First-principles data

| formula | space group | case | method | remark | result | observed |
|---|---|---|---|---|---|---|
| Al3CuRu2 | P4/mmm, #123 | - | LDA | - | density of states within about 0.4 eV of the Fermi level 0.414 states/eV per atom | - |
| ordered Mg1.5Zn0.5SiO4 | Cm, #8 | - | r2SCAN | doubtful | hole mass (harmonic mean over directions) 2.112 m_e | - |
| SnZnMg | P63/mmc, #194 | - | PET-OMAD-S (machine-learned potential) | - | elastic constant C11 61.15 GPa; elastic constant C12 70.49 GPa; elastic constant C13 37.21 GPa; elastic constant C33 88.54 GPa; elastic constant C44 5.76 GPa | - |
| ordered In0.5Ga0.5S | I4/mcm, #140 | - | mBEEF | - | theoretical band gap 0.00 eV | - |
| GeCu2O4 | C2/c, #15 | [100] axis strained uniaxially by +1.2% | PBEsol | - | net magnetic moment 0.00 μB/atom | - |
| AlNiZr | P63/mmc, #194 | - | HSE06 | - | density of states within about 0.2 eV of the Fermi level 0.370 states/eV per atom | - |
| ordered Rb0.5Na0.5LiS | P4mm, #99 | - | PBEsol | - | bulk modulus 25 GPa | - |
| CoLaP | I41md, #109 | - | PET-OMat-S (machine-learned potential) | - | elastic constant C44 42.27 GPa; Poisson's ratio (Hill average) 0.326; longitudinal speed of sound in a polycrystal 4.863 km/s; transverse speed of sound in a polycrystal 2.474 km/s; elastic Debye temperature 309.6 K | - |
| Cd3AsBr2Cl | Pm, #6 | - | PBEsol | - | mean electron effective mass 0.14 m_e | - |
| LuOBr | P4/nmm, #129 | - | PBEsol | - | volume 19.7 Å³/atom | volume 19.73 Å³/atom (293 K, diffraction) |
| AuNiSr2N | P4/mmm, #123 | - | LDA | - | density of states within about 0.2 eV of the Fermi level 0.460 states/eV per atom | - |
| WZrMo2S8 | P-6m2 | - | r2SCAN | - | density of states within about 0.4 eV of the Fermi level 0.133 states/eV per atom | - |